Simulation summary

1. Dy2O3 (space group Ia-3): r2SCAN meta-GGA (remark: without LO-TO splitting) top optical phonon 596 cm⁻¹ [observed: highest zone-centre phonon 589 cm⁻¹ (powder, Raman)]